ordered Sn0.1Si0.4Ge0.5 (No. 160), -1% biaxial strain in the (0001) plane by DFT (PBE) (remark: doubtful) => density of states within about 0.2 eV of the Fermi energy 0.074 states/eV per atom
AuCu3Sn4 (C2), +1% biaxial strain in the (001) plane by r2SCAN+rVV10 => density of states within about 0.4 eV of the Fermi energy 0.313 states/eV per atom
ordered NiGe0.25Si0.75 (No. 6), +1.2% biaxial strain in the (010) plane by DFT (PBE) => density of states within about 0.2 eV of the Fermi energy 0.318 states/eV per atom, mean in-plane stress σ_∥ (positive = tensile) 0.952 GPa
ordered W0.5Mo0.5Al5 (No. 149), -0.5% uniaxial strain along [11-20] by DFT (PBE) => density of states within about 0.4 eV of the Fermi energy 0.186 states/eV per atom, strain-induced change in total energy 0.284 meV per atom, longitudinal stress in uniaxial tension (+) or compression (−) -1.131 GPa
Cs2AuPBr6 (P4/mmm) by SevenNet-l3i5 (machine-learned potential) => atomic volume 33 Å³/atom
Fe2 Pt1 (No. 164) by AM05 => density of states within about 0.2 eV of the Fermi energy 1.138 states/eV per atom, average band velocity magnitude at E_F 2.706 10⁵ m/s, degree of spin polarisation around E_F -69.52 %, maximum local spin moment 2.766 μ_B
ordered Ta0.5Nb0.5C (No. 174), -1.6% biaxial strain in the (0001) plane by PET-MAD-S 1.6 (machine-learned potential) => strain-induced change in total energy 11.38 meV per atom, mean in-plane stress σ_∥ (positive = tensile) -9.507 GPa
Fe1 Ni2 Pt1 (No. 12) by LAK => density of states within about 0.2 eV of the Fermi energy 0.878 states/eV per atom, average band velocity magnitude at E_F 2.838 10⁵ m/s, degree of spin polarisation around E_F -71.10 %, maximum local spin moment 3.316 μ_B
ordered Sn0.25Ge0.25Si0.5S2 (No. 47) by DFT (PBEsol) => density 3.625 g cm⁻³, nearest-neighbor distance averaged over all atoms 2.324 angstrom, lattice constant a 3.487 angstrom, b-axis lattice constant 8.062 angstrom, cell length c 8.212 angstrom, avg. 1NN shell distance (S site) 2.438 angstrom
Sr2HfTiO6 (Amm2), +3% biaxial strain in the (100) plane by DFT (PBE) => strain-induced change in total energy 15.26 meV per atom, mean in-plane stress σ_∥ (positive = tensile) 5.488 GPa
ordered Hf0.75Zr0.25O2 (No. 25), on the lattice of Hf3TiO8 by DFT (PBE) => effective mass of electrons 1.22 m_0
ZrO2 (P42/nmc), -1% biaxial strain in the (001) plane by DFT (PBEsol) => atomic volume 11 Å³/atom; vs measured: unstrained ZrO2 (P42/nmc): volume 11.13 Å³/atom (diffraction)
Hg6SeTe5 (P-3m1) by DFT (PBE) => density of states within about 0.4 eV of the Fermi energy 0.429 states/eV per atom
Hf1 O4 Sn1 (No. 65), on the lattice of SnGeO4 by DFT-LDA => lowest optical phonon frequency at Γ (imaginary shown as negative) -167.4 cm⁻¹
lithium nitrate (LiNO3) (No. 160) by PBE+D3 (remark: doubtful: it includes the strain energy of another functional's geometry) => heat of formation -0.9 eV/atom; vs measured: LiNO3 (R-3c): formation enthalpy -482.9 kJ/mol (298.15 K, National Bureau of Standards evaluation of thermochemical measurements)
nickel phosphorus trisulfide (NiPS3) (No. 12), +2% biaxial strain in the (001) plane by PBE+D3(BJ) => d_max from P to its first coordination shell 2.170 angstrom, perpendicular strain ε_⊥ along the (001) normal -0.835 %